Cs3(B12H12)I (R-3m): calculated and measured properties

Volume. Experiment gives 14.07 Å³/atom (diffraction). Calculations give 14.24 Å³/atom with r²SCAN.